Calculated properties

- SnO2, In substituting for Sn in a sheet, 8.33% In: GGA-PBE net magnetic moment of the simulation cell (spin only) 1 μ_B, largest atomic spin magnetic moment 0.082 μ_B
- ε-TaN(10-10) surface (P-62m), 7.5 Å film: PET-OMAD-S (machine-learned potential) specific surface energy 2.49 J m-2
- Hf3SnZr4S16 (C2/m): rev-vdW-DF2 hole eff. mass (directional harmonic avg.) 0.619 mₑ, energy of mixing ΔE_mix (reference states: HfZrS4 and SnZrS4, both in space group P2/m) 8.760 meV per atom
- Co, slab cut parallel to the (0001) plane, about 10 Å thick: GGA-PBEsol workfunction 5.14 eV
- SnSi5C4Ge2 (P3m1): PW91 electronic density of states near the Fermi level (within about 0.4 eV) 0.149 states/eV per atom
- theta-Al2O3: GGA-PBE shortest interatomic distance d_min 1.774 angstrom
- GeSi4C5 (Cm), neutral Ge-on-C antisite (site 5 of 5), 30-atom cell: GGA-PBE average outward breathing displacement of the defect's nearest neighbours 0.279 angstrom, maximum change in position of a host atom 0.284 angstrom
- GeSiO4 (Cmmm), (010) surface, 12.3 Å film: HSE06@PBE electron affinity 4.93 eV
- PtPdSe4(010) surface (P2_1/c), 11.8 Å film: GGA-PBE (remark: doubtful: it includes the strain energy of another functional's geometry) specific surface energy 0.51 J m-2
- HfZrNb4C2N4 (C2/m): r²SCAN ΔHf -1.28 eV atom⁻¹
- TiSSe (P3m1), 2D sheet, 5 layers: LDA electronic density of states near the Fermi level (within about 0.2 eV) 0.265 states/eV per atom
- HfTa3C4 (Pm-3m), neutral Ta vacancy, 32-atom cell, from the pure elements: LAK (remark: doubtful: it includes the strain energy of another functional's geometry) defect formation enthalpy ΔHf 3.88 eV
- ordered In0.75Ga0.25As (R3m), Al on the Ga site, 1 in 4: GGA-PBEsol substitutional energy -0.25 eV
- ordered Hf0.5Ti0.5O2 (P2/c): GGA-PBE (remark: doubtful: it includes the strain energy of another functional's geometry) ΔHf -3.29 eV atom⁻¹ [expt.: HfTiO4 (orthorhombic alpha-PbO2 type, disordered, Pbcn): formation enthalpy = -2034 kJ/mol (powder, 298 K, oxide-melt solution calorimetry with tabulated oxide enthalpies)]
- BiScSTe2 (R3m): GGA-PBEsol (remark: doubtful: the gap is so narrow that the bands may be inverted) hole eff. mass (directional harmonic avg.) 0.127 mₑ
- Ge2Si (Pmn21): LDA computed minimum direct band gap 0.524 eV